DFT results

Experimentally, MgRh2O4 (Fd-3m) has a volume of 11.08 Å³/atom (diffraction).
Q: What does DFT-PBE give for spinel MgRh2O4 (Fd-3m) (no spin)?
A: The V/N is 11.4 Å3/atom.